Calculated properties

We ran DFT (r2SCAN) on Cu2IrSr (R-3m, no. 166) and found that its maximum ρλ over the transport axes is 46.1 ×10⁻¹⁶ Ω m².
We ran DFT (r2SCAN) on Sr2CaMg (P4mm) and found that its mean Bader effective charge QB of Sr is 0.69 e, its mean Bader effective charge QB of Ca is 0.47 e and its mean Bader effective charge QB of Mg is -1.85 e.
We ran r2SCAN shifted to the HSE06 gap on CsAgSnF6 (P312) and found that its static refractive index n(0) is 1.42, its ion-clamped dielectric constant is 2.02, its RI at 589 nm is 1.43, its birefringence in the long-wavelength limit is 0.008, its birefringence Δn at 589 nm is 0.008 and its νd is 72.
When Ba3Mg8Sr (R3m, no. 160) is calculated with DFT (r2SCAN), the calculated band gap Eg is 0.00 eV.
We ran DFT (r2SCAN) on CoGa3Ru2Sc3 (P-62m, no. 189) and found that its shear modulus of elasticity is 40.5 GPa, its Young modulus is 110 GPa, its lateral contraction ratio ν is 0.36, its crystal density is 6.95 g/cm^3, its bulk modulus of elasticity is 129 GPa and its A^U is 0.45.
We ran r2SCAN+rVV10 on CrPS4 (C2/m) and found that its mean atomic volume is 20.2 A^3/atom. As measured, CrPS4 (C2) has a volume of 20.16 Å³/atom (diffraction).
We ran DFT (r2SCAN) on As2IrRuSr (I-4m2, no. 119) and found that its mean Bader effective charge QB of Sr is 1.46 e, its mean Bader effective charge QB of Ru is -0.14 e, its mean Bader effective charge QB of Ir is -0.64 e and its mean Bader effective charge QB of As is -0.34 e.
When GaAlTeO6 (P42nm) is calculated with DFT (r2SCAN), the conduction-band effective mass parallel to the ab plane is 0.37 m_0 and the effective electron mass in the c direction is 0.33 m_0.
We ran DFT (r2SCAN) on Ga15In2Mg2 (R-3m, no. 166) and found that its imaginary part of the interband dielectric function at 0.5 eV is 221, its imaginary part of the interband dielectric function at 0.75 eV is 123, its imaginary part of the interband dielectric function at 1 eV is 90, its imaginary part of the interband dielectric function at 1.25 eV is 75, its imaginary part of the interband dielectric function at 1.5 eV is 55 and its imaginary part of the interband dielectric function at 2 eV is 30.
We ran r2SCAN+rVV10 on C32H34N4O6 (P-1, no. 2) and found that its mean Bader effective charge QB of C is 0.26 e, its mean Bader effective charge QB of H is 0.09 e, its mean Bader effective charge QB of O is -1.21 e and its mean Bader effective charge QB of N is -1.07 e.
We ran r2SCAN + spin-orbit coupling on C2H9GaN2 (Cc) and found that its r2SCAN+SOC band gap is 4.32 eV.
When Na2SiO2(OH)2·5H2O (P21, no. 4) is calculated with r2SCAN+rVV10 shifted to the HSE06 gap, the static refractive index n(0) is 1.49, the ion-clamped dielectric constant is 2.21, the RI at 589 nm is 1.49, the birefringence in the long-wavelength limit is 0.006, the birefringence Δn at 589 nm is 0.006 and the νd is 79. In experiments on Na2SiO3(H2O)6 (α), the refractive index is 1.488 (at 589 nm, least principal value).
We ran r2SCAN+U+rVV10 on Br6CrTl4 (P4/mnc, no. 128) and found that its principal component of the electric field gradient at the thallium site is 5.23 ×10²¹ V/m², its (Vxx − Vyy)/Vzz at the Tl site is 0.72, its principal component of the electric field gradient at the chromium site is 8.10 ×10²¹ V/m², its (Vxx − Vyy)/Vzz at the Cr site is 0.00, its Cr quadrupolar coupling constant CQ (absolute value) is 29.4 MHz and its highest Cr NQR frequency is 14.7 MHz.
We ran DFT (r2SCAN) on Au5Hf (Cmmm, no. 65) and found that its reflectivity (450 nm) is 41 %, its reflectivity (550 nm) is 44 %, its reflectivity (633 nm) is 54 % and its reflectivity (650 nm) is 55 %.
We ran DFT (r2SCAN) on Bi2FeSc6 (P-62m, no. 189) and found that its mean interband ε″ (800–2500 nm) is 28.
We ran DFT (r2SCAN) on TbZn12 (I4/mmm) and found that its smallest zinc–zinc separation d_min is 2.55 Å and its shortest Tb–Zn bond length is 3.11 Å.